Computed values

r²SCAN run on tetragonal ZrMnPt (P4/nmm) (remark: not the ground state) finished: cell volume per atom = 17.8 Å^3/atom
MACE-MPA-0 (machine-learned potential) run on trigonal CsPbInCl6 (P312), uniaxially strained by -1.6% along [11-20] finished: cell volume per atom = 39.5 Å^3/atom
GGA-PBEsol run on cubic Sc2CdIn (Fm-3m) finished: cell volume per atom = 21.2 Å^3/atom
PET-OMAD-S (machine-learned potential) run on rhombohedral CdInAsS (R3m) finished: cell volume per atom = 26.6 Å^3/atom
r2SCAN+rVV10 run on Hf4Si3GeS4 (I-42m) finished: cell volume per atom = 16.7 Å^3/atom
r²SCAN run on Zn2GeSiN4 (I-42m) finished: cell volume per atom = 10.7 Å^3/atom
GGA-PBEsol run on orthorhombic tungsten phosphide, -1% biaxial strain parallel to (010) finished: cell volume per atom = 14.1 Å^3/atom; vs measured: unstrained WP (Pnma): volume 14.39 Å³/atom (diffraction)
r²SCAN run on tetragonal MgZrZn6 (P4/mmm) finished: cell volume per atom = 16.1 Å^3/atom
r²SCAN run on CdRuNiPb (F-43m) finished: cell volume per atom = 16.5 Å^3/atom
PET-OMAD-S (machine-learned potential) run on SrHfO3 (R-3), +2% biaxial strain in the (0001) plane finished: cell volume per atom = 14.8 Å^3/atom
SOGGA run on tetragonal Rh5PtAu2Zn4 (I4/mmm) finished: cell volume per atom = 13.9 Å^3/atom
vdW-DF2 run on orthorhombic Hf2TiRu3Fe3Ge3 (Imm2) finished: cell volume per atom = 15.0 Å^3/atom